CdSnNSb in P3m1 was studied in PBE, where its energy of formation equals 0.38 eV per atom.
Within SevenNet-0 (machine-learned potential), BaPbNb2O6 in P4/mmm is found to have an energy of formation of -2.39 eV per atom.
Experiment gives IrAl (Pm-3m) a formation enthalpy of -185.5 kJ/mol (powder, direct synthesis calorimetry). B2 IrAl in Pm-3m was studied in PBEsol, where its energy of formation equals -0.94 eV per atom.
Pt2S3Se in P3m1 was studied in PBE+D3(BJ), where its energy of formation equals -0.41 eV per atom.
Ag8S in Immm (started as Imm2) was studied in PBEsol, where its energy of formation equals 0.19 eV per atom.
Experiment gives NbCl5 (C2/m) a formation enthalpy of -797.7 kJ/mol (at 298 K). NbCl5 in P21/c was studied in PBE+D3(BJ), where its energy of formation equals -1.33 eV per atom.
Within PBEsol, SiGe in Imm2 is found to have an energy of formation of 0.01 eV per atom.
SnSi4Ge5 in I-4 was studied in LDA, where its energy of formation equals 0.04 eV per atom.
Within PET-MAD-S 1.6 (machine-learned potential), Sn3As4 in P63/m is found to have an energy of formation of 0.16 eV per atom.
Within PBE, SmTiO2S in P4/mmm is found to have an energy of formation of -2.50 eV per atom.
Within vdW-DF-C09, Ga4N in Pm-3m is found to have an energy of formation of 0.26 eV per atom.
Experiment gives B4Si (R-3m) a formation enthalpy of -86.56 kJ/mol (298 K). Within r²SCAN, B4Si in R-3m is found to have an energy of formation of 0.28 eV per atom.
Ag3In2Sn in P4/mmm was studied in r²SCAN, where its energy of formation equals 0.06 eV per atom.
Within r²SCAN, SrBaZr2O6 in P4/mmm is found to have an energy of formation of -3.57 eV per atom.
Within PBE, In2TeN in Imma is found to have an energy of formation of 0.34 eV per atom.
Within PW91, MgCdSnO3 in P3m1 (remark: doubtful: it includes the strain energy of another functional's geometry) is found to have an energy of formation of -1.49 eV per atom.
Mg2LiGe in F-43m was studied in rSCAN, where its energy of formation equals -0.11 eV per atom.
In3Al3P2As4 in Cm was studied in PBEsol, where its energy of formation equals -0.32 eV per atom.
Within PBEsol, SnPbSi6 in R3m is found to have an energy of formation of 0.21 eV per atom.
Hg6SSe5 in P3m1 was studied in LDA, where its energy of formation equals -0.25 eV per atom.
In the lab, YN (fcc, Fm-3m) shows a formation enthalpy of -71.5 kcal/mol (298 K). Within PET-MAD-S 1.6 (machine-learned potential), YN in P63/mmc (started as NiAs type) is found to have an energy of formation of -1.64 eV per atom.
Mg2HgZnTe4 in R3m was studied in MACE-MPA-0 (machine-learned potential), where its energy of formation equals -0.61 eV per atom.
InGaAl2O6 in Cm was studied in PBEsol, where its energy of formation equals -2.41 eV per atom.
Within PBEsol, Mg2PCl in P-6m2 is found to have an energy of formation of -0.96 eV per atom.